{"compound": "HfZr2MoN4", "space_group": "Pmmm", "method": "SevenNet-0 (machine-learned potential)", "E_form [eV atom⁻¹]": -1.30}
{"compound": "VPd₂Pt", "space_group": "P4/mmm, #123", "method": "LDA", "E_form [eV atom⁻¹]": -0.32}
{"compound": "NaKTe", "space_group": "P-62m, #189", "method": "r²SCAN", "E_form [eV atom⁻¹]": -1.03}
{"compound": "Y₃InSc₄Te₄", "space_group": "I4mm, #107", "method": "GGA-PBEsol", "E_form [eV atom⁻¹]": -0.79}
{"compound": "Sc3RuAl3Sn2", "space_group": "P-62m", "method": "optB88-vdW", "remark": "doubtful: it includes the strain energy of another functional's geometry", "E_form [eV atom⁻¹]": -0.61}
{"compound": "SrAuIn2Ge", "space_group": "I4mm", "method": "MS-B86bl", "E_form [eV atom⁻¹]": -0.53}
{"compound": "AuAl₄Si", "space_group": "P4/mmm, #123", "method": "SCAN+rVV10", "E_form [eV atom⁻¹]": -0.29}
{"compound": "Fe₃Ni₃Sb₂As", "space_group": "P-6, #174", "method": "PET-OMat-S (machine-learned potential)", "remark": "not the ground state", "E_form [eV atom⁻¹]": 0.04}
{"compound": "SnGe₅S₂Te₄", "space_group": "Cm, #8", "method": "optB88-vdW", "remark": "doubtful: it includes the strain energy of another functional's geometry", "E_form [eV atom⁻¹]": -0.21}
{"compound": "Sn₂TeS₃", "space_group": "R-3m, #166", "method": "PBEsol+D3(BJ)", "E_form [eV atom⁻¹]": -0.45}
{"compound": "Cs₂RbMg₃H₉", "space_group": "R-3m, #166", "method": "vdW-DF2", "E_form [eV atom⁻¹]": -0.40}
{"compound": "aluminum nitride", "space_group": "R3m, #160", "method": "r²SCAN", "E_form [eV atom⁻¹]": -1.62, "lab value": "AlN (P63mc): formation enthalpy -318 kJ/mol (298 K, Kubaschewski thermochemical tables)"}
{"compound": "In₄NPSbAs", "space_group": "I-4, #82", "method": "r²SCAN", "E_form [eV atom⁻¹]": -0.18}
{"compound": "Rb2SrSnS4", "space_group": "I-42m", "method": "GGA-PBEsol", "E_form [eV atom⁻¹]": -1.22}
{"compound": "AuBO₂", "space_group": "Fmmm, #69", "method": "N12", "E_form [eV atom⁻¹]": -1.39}
{"compound": "AgGaSeTe", "space_group": "I212121", "method": "LDA", "remark": "doubtful: it includes the strain energy of another functional's geometry", "E_form [eV atom⁻¹]": -0.27}